Simulation summary

OFR2 gives CrRu2 in Pnma (remark: doubtful: it includes the strain energy of another functional's geometry) an enthalpy of formation of 0.10 eV per atom. HSE06 gives a neutral Ti vacancy (8-fold site) in Ti5In3 in P63/mcm (32-atom cell) a DOS near E_F (about ±0.4 eV) of 0.808 states/eV per atom. r2SCAN predicts that monoclinic Zr3W3N4 (100) in C2, monoclinic (11.8 Å film) has an average nearest-neighbor distance of 2.102 Å, a slab thickness d between the centres of the outermost atoms of 10.51 Å and a minimum distance between any two atoms of 2.012 Å. HISS predicts that the (100) surface of AuCu2In4 in C2/m (7.1 Å film) has a theoretical band-gap energy of 0.00 eV. r2SCANh gives a platinum atom occupying a vanadium lattice site (Pt_V) (site 3 of 4) in triclinic SrV4O10 in P-1, triclinic (1 in 8) a theoretical ε(lowest unoccupied) − ε(highest occupied) of 1.349 eV, a total spin moment m_s of the cell of 3 μB and a largest on-site spin moment of 0.748 μB. HISS predicts that a two-dimensional crystal of germanium monosulfide (GeS) has a theoretical largest energy gap near the Fermi level of 3.590 eV and a theoretical ε(lowest unoccupied) − ε(highest occupied) of 3.590 eV. r2SCAN gives a neutral antimony vacancy (V_Sb) (site 2 of 2) in tetragonal AgAu2InSb2 in P-4m2, tetragonal (24-atom cell, from the pure elements) a formation energy E_f of 0.83 eV. WC gives hexagonal Hf6Sn2Ge in P-62m, hexagonal a DOS near E_F (about ±0.4 eV) of 0.461 states/eV per atom. B3PW91 gives monoclinic gallium(III) sulfide a theoretical largest energy gap near the Fermi level of 3.220 eV and a theoretical ε(lowest unoccupied) − ε(highest occupied) of 3.220 eV. Experimentally, it has a band gap of 3.05 eV (monoclinic, single crystal, 300 K, thermoreflectance). r2SCAN predicts that Si substituting for Ag (site 1 of 2) in 4H-Ag in P63/mmc (1 in 36) has a DOS near E_F (about ±0.4 eV) of 0.262 states/eV per atom. PBEsol predicts that a (001)-oriented film of Ni5GeAs2 (about 11 Å thick (on the ordered crystal's own axes), with Bi for the outermost As) has a DOS near E_F (about ±0.2 eV) of 0.591 states/eV per atom. HSE06 gives a cobalt atom occupying an iron lattice site (Co_Fe) in rhombohedral Zr2Nb3Fe in R-3m, rhombohedral (1 in 4) (remark: doubtful: it includes the strain energy of another functional's geometry) a substitution energy of -0.70 eV. SevenNet-l3i5 (machine-learned potential) gives tetragonal Y3Ru2Au (110) in P4/mmm, tetragonal (12.0 Å film) a surface energy of 0.92 J/m^2. HSE06 predicts that a germanium atom occupying an indium lattice site (Ge_In) (site 1 of 2) in tetragonal InGaAs2 in I-42m, tetragonal (1 in 8) (remark: doubtful: it includes the strain energy of another functional's geometry) has a substitution energy of 1.41 eV. PBEsol gives O substituting for N (next to 6 Hf) in Hf3ZrCN2 in R3m (1 in 8) a DOS near E_F (about ±0.4 eV) of 0.460 states/eV per atom. vdW-DF2 predicts that hexagonal MgGa (11-20) in P-6m2, hexagonal (6.3 Å film) (remark: doubtful: it includes the strain energy of another functional's geometry) has a surface energy of 0.45 J/m^2.